DFT results

When In3GaAlSb5 (R3m) is calculated with PET-OMAD-S (machine-learned potential), the bulk elastic modulus is 44 GPa.
As measured, PbO (P4/nmm) has a band gap of 1.94 eV (an indirect gap, at 300 K, by optical absorption, on a single crystal). We ran HSE on PbO (plumbous oxide) (Pnma) and found that its calculated electronic band gap is 2.5 eV.
We ran HSE on AgSbS3 (Cmcm) and found that its calculated electronic band gap is 0.3 eV.
We ran GGA-PBEsol on Pt3Zn2Al (Cmmm) and found that its calculated electronic band gap is 0.0 eV.
We ran DD-RSH-CAM on CsPbI3 (R-3c) and found that its calculated smallest valence-to-conduction band gap at the same k-point is 2.599 eV.
We ran r²SCAN on GaBAsSb (Pmm2) and found that its volume is 21 Å³/atom.
Experiment gives unstrained Co2Si (Pnma) a band gap of 0 eV (metallic, no gap). We ran r²SCAN on Co2Si (dicobalt silicide) (Fm-3m) ((001) in-plane biaxial strain of +2%, no out-of-plane cell relaxation) and found that its calculated electronic band gap is 0.0 eV.
We ran r²SCAN on SrCaPt2Al (Imm2) (remark: without LO-TO splitting) and found that its highest phonon wavenumber at q = 0 (without LO–TO splitting) is 333 cm-1.
When HfCu2 (P6/mmm) is calculated with PET-MAD-S 1.6 (machine-learned potential), the volume is 15 Å³/atom.
When Ni2Si3 (P6_3/mmc) is calculated with GGA-PBEsol, the electronic density of states near the Fermi level (within about 0.2 eV) is 0.275 states/eV per atom, the G_VRH is 66.38 GPa, the Young's modulus E in the Hill approximation is 176.6 GPa, the C11 is 246.9 GPa, the C12 is 179.8 GPa and the C13 is 87.48 GPa.
We ran DFT-LDA on RbCdIrBr6 (P312) and found that its volume is 32 Å³/atom.
In the lab, Sc2O3 (bixbyite, Ia-3) shows a band gap of 6.3 eV. We ran rMS-RPBEl on B-type Sc2O3 (C2/m) and found that its calculated smallest valence-to-conduction band gap at the same k-point is 4.213 eV.
When Sc2S3 (Fddd) is measured, the formation enthalpy is -1171.5 kJ/mol (298 K). When Sc2S3 (discandium trisulfide) (C2/m) is calculated with HSE, the formation energy from the elements is -2.1 eV/atom.
We ran MVS on YSc2GaN4 (Pm) and found that its calculated electronic band gap is 2.4 eV.
We ran r²SCAN on LaNi4Ag (F-43m) and found that its lowest Γ-point phonon frequency excluding acoustic modes (imaginary reported as negative) is 105.3 cm-1.
We ran GGA-PBEsol on NbNi (P4/mmm) (lattice fixed to that of VNi) and found that its net magnetization is 0.0 μ_B/atom.
When LuHAt2 (P63/mmc) is calculated with PET-MAD-S 1.6+D3(BJ) (machine-learned potential) (remark: without LO-TO splitting), the highest phonon wavenumber at q = 0 (without LO–TO splitting) is 892 cm-1.
We ran DFT-LDA on YNiHgSi2 (I-4m2) and found that its electronic density of states near the Fermi level (within about 0.2 eV) is 0.239 states/eV per atom.
When LiSeO3F (C2/m) is calculated with SevenNet-l3i5+D3(BJ) (machine-learned potential), the bulk elastic modulus is 18 GPa.
We ran r²SCAN on ScPS2Se2 (C2) and found that its mean Sc-site bond distance (CN = 4) is 2.622 Å.
When CdZn5SSe5 (Cm) is calculated with Stillinger-Weber (force field), the volume is 23 Å³/atom.
When GaAlB2P4 (Amm2) (-3% biaxial strain in the (001) plane) is calculated with HSE (remark: without LO-TO splitting), the highest phonon wavenumber at q = 0 (without LO–TO splitting) is 725 cm-1.
We ran r2SCAN+D3(BJ)-ATM on ScAg2GaS4 (I-4) and found that its orientationally averaged effective hole mass (harmonic average) is 2.133 m0.
We ran HSE on Sn3TeSe5 (R3) ((0001) in-plane biaxial strain of +1.5%, no out-of-plane cell relaxation) and found that its calculated electronic band gap is 0.9 eV.